First-principles data

formula, space group, case, theory, remark, result, experiment
Pt4NiAl2Ru3, "Amm2, no. 38", on the lattice of Pt4NiAl2Co3, DFT-r2SCAN, -, electronic DOS in a window of about ±0.2 eV centered on the Fermi energy 0.932 states/eV per atom, -
V4Mn5, "I4/mmm, no. 139", +3% shear strain between [001] and [100], DFT-PBEsol, -, electronic DOS in a window of about ±0.2 eV centered on the Fermi energy 0.972 states/eV per atom; energy relative to the unstrained structure 2.958 meV atom⁻¹; shear stress 2.784 GPa, -
TiMn2P2, "I4/mmm, no. 139", -, LDA (VWN), -, electronic DOS in a window of about ±0.2 eV centered on the Fermi energy 0.986 states/eV per atom, -
BaCaSnBiO6, "F-43m, no. 216", at 9 GPa, DFT-r2SCAN, -, electronic DOS in a window of about ±0.2 eV centered on the Fermi energy 0.103 states/eV per atom, -
TiVN2, R-3m, -1.2% uniaxial strain along [11-20], DFT-PBEsol, -, electronic DOS in a window of about ±0.2 eV centered on the Fermi energy 0.524 states/eV per atom; mean Fermi speed 4.915 10⁵ m/s; energy relative to the unstrained structure 1.961 meV atom⁻¹; uniaxial stress (tension positive) -5.708 GPa, -
FeRh2Ga3, "P4/mmm, no. 123", -, DFT-r2SCAN, -, electronic DOS in a window of about ±0.2 eV centered on the Fermi energy 0.292 states/eV per atom; Hill-averaged shear modulus G_H 100.0 GPa; VRH-averaged elastic modulus E 259.2 GPa; elastic constant C11 332.7 GPa; elastic constant C12 149.9 GPa; elastic constant C13 150.5 GPa, -
CaMgAu4, "F-43m, no. 216", -, DFT-PBEsol, -, electronic DOS in a window of about ±0.2 eV centered on the Fermi energy 0.542 states/eV per atom, -
Mg4In3Sn, "P4/mmm, no. 123", on the lattice of Mg4In3Ga, DFT-r2SCAN, doubtful, electronic DOS in a window of about ±0.2 eV centered on the Fermi energy 0.368 states/eV per atom, -
V2ReS6, "Cm, no. 8", +0.75% uniaxial strain along [010], r2SCAN+D3(BJ), -, electronic DOS in a window of about ±0.2 eV centered on the Fermi energy 0.406 states/eV per atom; energy relative to the unstrained structure 0.576 meV atom⁻¹; uniaxial stress (tension positive) 1.501 GPa, -
NaFeF3, "Cmcm, no. 63", -, DFT-PBEsol, -, electronic DOS in a window of about ±0.2 eV centered on the Fermi energy 0.648 states/eV per atom; spin polarisation in the vicinity of the Fermi level -100 %; maximum site-projected spin moment 3.646 Bohr magnetons, "NaFeF3 (Pnma): ordered moment = 4.246 μB (for Fe, 2 K, neutron powder diffraction)"
Co2Pt2Cu, "Imm2, no. 44", -, DFT-PBEsol, -, electronic DOS in a window of about ±0.2 eV centered on the Fermi energy 1.047 states/eV per atom; spin polarisation in the vicinity of the Fermi level -60.70 %; maximum site-projected spin moment 1.763 Bohr magnetons, -
TaNi2B4, Immm, at 1.5 GPa, DFT (LDA), -, electronic DOS in a window of about ±0.2 eV centered on the Fermi energy 0.388 states/eV per atom, -